- Sr$_2$Ir$_2$SnC in Immm: DFT-r2SCAN density 8.20 g/cm³, cohesive energy (E$_{coh}$) 5.35 eV atom⁻¹, N(E$_F$) 0.17 per eV per atom
- LiCuO in I4/mmm: r2SCAN+rVV10 net magnetic moment μ 0.00 μ_B/atom
- Hf$_2$Mn$_3$Al in P6$_3$/mmc: DFT-r2SCAN density 9.35 g/cm³, formation energy with respect to competing phases 2 meV/atom, cohesive energy (E$_{coh}$) 4.62 eV atom⁻¹, N(E$_F$) 0.65 per eV per atom
- L10 CuAu in P4/mmm: DFT-PBE volume 15.0 Å3/atom; vs measured: volume 14.39 Å³/atom (diffraction)
- Na2ZnS2 in I-42d: r2SCAN+rVV10 density 2.93 g/cm³, formation energy with respect to competing phases 22 meV/atom, cohesive energy (E$_{coh}$) 3.18 eV atom⁻¹
- GdRe3B2 in P6/mmm: DFT-r2SCAN formation energy -0.18 eV atom⁻¹
- KVAs in P4/nmm: DFT-r2SCAN volume 25.0 Å3/atom
- KMgAs in P63/mmc: DFT-PBE calculated minimum direct band gap 0.70 eV